compound & symmetry & case & method & remark & result & experimental value \\
\hline
hcp Ag & P63/mmc & started as hcp & PBEsol & without LO-TO splitting & highest Γ-point phonon frequency 178 cm⁻¹ & - \\
RbO3Cl & R3m & - & PBEsol & - & elastic constant C33 12.74 GPa; elastic constant C44 10.87 GPa; Poisson's ratio ν_H in the Hill approximation 0.251; polycrystalline longitudinal elastic wave velocity v_l 2.912 km s⁻¹; v_t (polycrystal) 1.678 km s⁻¹; θ_D from elastic constants 213.8 K & - \\
CuInTe2 & I-42d & - & PBEsol & - & length of lattice vector a 6.182 Å; c-axis lattice parameter 12.39 Å; calculated density 6.080 g/cm^3; mean nearest-neighbor separation 2.620 Å; In–neighbour distance averaged over the 4 closest atoms 2.816 Å & a = 6.179, c = 12.36 Å (tetragonal), density = 6.1 g/cm³ (chalcopyrite) \\
rhombohedral Sb & - & (0001) biaxial strain, ε = +1% & vdW-DF-cx & - & V/N 31.4 Å3/atom & unstrained Sb (R-3m): volume = 30.21 Å³/atom (299 K, diffraction) \\